RuWCN (Pmn2_1, orthorhombic) by OFR2 (remark: doubtful: it includes the strain energy of another functional's geometry) -> formation enthalpy -0.02 eV per atom
Au2HgGeTe4 (I-42m), -1% uniaxial strain along [100] by PBEsol -> lowest zone-center optical phonon frequency (negative if imaginary) 18.42 cm^-1
NbCu2Al3 (P4/mmm) by r2SCAN -> calculated bandgap 0.00 eV
Sc3HfSn2N2 (P3m1) by MACE-MPA-0 (machine-learned potential) -> single-crystal elastic constant C44 75.25 GPa, Poisson's ratio (Hill) 0.247, aggregate compressional wave velocity VP 5.489 km s⁻¹, polycrystalline shear wave velocity 3.182 km s⁻¹, Debye temperature from elastic wave velocities 408.2 K
Al2B3As3Sb2 (Imm2), at 4 GPa by r2SCAN -> density of states within about 0.2 eV of the Fermi energy 0.062 states/eV per atom
CaPdAlSi2 (I-4m2, tetragonal) by BEEF-vdW -> volume per atom 17.9 A^3/atom
ordered Rb0.5Na0.5MgP (P4mm, tetragonal) by PBEsol -> single-crystal elastic constant C13 15.80 GPa, single-crystal elastic constant C33 24.03 GPa, single-crystal elastic constant C44 9.99 GPa, Poisson's ratio (Hill) 0.239, aggregate compressional wave velocity VP 4.334 km s⁻¹, polycrystalline shear wave velocity 2.538 km s⁻¹
ordered Ba2Mg0.5Zn0.5 (P4/mmm, tetragonal) by PBEsol -> lowest zone-center optical phonon frequency (negative if imaginary) 28.74 cm^-1
Ga5N2As3 (R3m, rhombohedral), at p = 3 GPa by r2SCAN -> lowest zone-center optical phonon frequency (negative if imaginary) 47.41 cm^-1
Ag2TiCl6 (R-3, rhombohedral) by r2SCAN (remark: doubtful) -> electron band mass 2.02 m_0
kesterite-type Cu2ZnGeTe4, +1% uniaxial deformation along [100] by r2SCAN -> lowest zone-center optical phonon frequency (negative if imaginary) 56.41 cm^-1
BaPdAgGa (R3m) by MS1 -> volume per atom 25.1 A^3/atom
rock-salt MgSe by M06-HF -> calculated minimum direct energy gap 8.089 eV; vs measured: MgSe (zincblende, F-43m): band gap = 4.0 eV
Pb4SeS2Te (C2/m) by PET-MAD-S 1.6 (machine-learned potential) -> polycrystalline shear wave velocity 1.744 km s⁻¹, Debye temperature from elastic wave velocities 187.6 K
ZrRuSi2 (R-3m) by PBEsol -> bulk modulus 177 GPa
WGe (P213), -1.5% uniaxial strain along [111] by r2SCAN -> density of states within about 0.2 eV of the Fermi energy 0.573 states/eV per atom, strain energy per atom 3.568 meV per atom, uniaxial stress (+ tensile, − compressive) -4.960 GPa
CuYGeS4 (I-4, tetragonal) by r2SCAN (remark: doubtful: it relaxed to a cell whose proportions differ from the given one's by over 8%) -> formation enthalpy -1.02 eV per atom
MgHgS2 (P-4m2) by r2SCAN -> lowest zone-center optical phonon frequency (negative if imaginary) 51.75 cm^-1
anatase TiO2 (I41/amd) by LDA -> volume per atom 11.0 A^3/atom; vs measured: volume = 11.36 Å³/atom (diffraction)
NbPt2 (Immm), +3% uniaxial strain along [010] by CHGNet 0.3.0 (machine-learned potential) -> volume per atom 16.3 A^3/atom; vs measured: unstrained NbPt2 (Immm): volume = 15.60 Å³/atom (diffraction)
CuInBi (P6_3mc, hexagonal) by PET-OMAD-S (machine-learned potential) (remark: without LO-TO splitting) -> maximum zone-center phonon frequency (no LO-TO splitting) 149 cm^-1
CoGaGe (F-43m, cubic) by r2SCAN -> volume per atom 14.5 A^3/atom
ordered Hf0.75Zr0.25C (Pmmm, orthorhombic) by PET-OMAD-S (machine-learned potential) -> bulk modulus 223 GPa
Ti7GaN2 (Fm-3m, cubic) by MS1 -> volume per atom 14.2 A^3/atom
MnPd2Pb (Fm-3m, cubic), -1.2% isotropic strain within the (001) plane by r2SCAN+SOC -> density of states within about 0.2 eV of the Fermi energy 0.444 states/eV per atom, max. atomic spin moment ms 4.229 μ_B, maximum absolute local orbital moment 0.008 μ_B
ordered PbS0.5Se0.5 (I4_1/amd, tetragonal), at p = 1 GPa by HSE06 -> calculated minimum direct energy gap 0.727 eV; vs measured: PbS0.5Se0.5 (alloy, Fm-3m) at ambient pressure: band gap = 0.33 eV (300 K)
TlTaF6 (Fm-3m, cubic) by PBEsol -> hole effective mass (harmonic mean over directions) 0.902 m_0, isotropic shear modulus μ (Hill approximation) 4.12 GPa, E_VRH 11.39 GPa, single-crystal elastic constant C11 38.05 GPa, single-crystal elastic constant C12 4.98 GPa
Ra2LaBiO6 (C2/m, monoclinic) by PBEsol (remark: without LO-TO splitting) -> maximum zone-center phonon frequency (no LO-TO splitting) 633 cm^-1
InGa3N3As (P3m1, trigonal) by r2SCAN -> volume per atom 14.9 A^3/atom
RuCo2Ga (Fm-3m, cubic), keeping the FeCo2Ga lattice by r2SCAN+SOC -> magnetization M 1.16 μB per atom
KCuTe (P-6m2, hexagonal) by PBEsol -> Debye temperature from elastic wave velocities 227.3 K
Y2Ag3Pt3P2 (Fmm2, orthorhombic) by WC -> formation enthalpy -0.62 eV per atom